ZnLaGe (P-6m2, no. 187)
functional: HSEsol
calculated band gap: 0.00 eV

Fe2Mn3 (P4/mmm, no. 123)
functional: PET-OMat-S (machine-learned potential)
elastic constant C44: 121.5 GPa
Poisson's ratio (Hill average): 0.333
longitudinal speed of sound in a polycrystal: 5.898 km/s
transverse speed of sound in a polycrystal: 2.952 km/s
elastic Debye temperature: 441.0 K

w-boron monoarsenide, at 16 GPa
functional: DFT (PBEsol)
volume: 12.4 Å³/atom
measured: BAs (F-43m) at ambient pressure: volume = 13.63 Å³/atom (diffraction)

B2 cobalt monoaluminide, sheared by +3.6% between the [110] and [001] axes
functional: PBEsol+DMFT
largest lasting moment of a d shell in the paramagnet: 0.132 μB
largest instantaneous moment of a d shell: 1.315 μB
mass enhancement of the quasiparticles: 1.388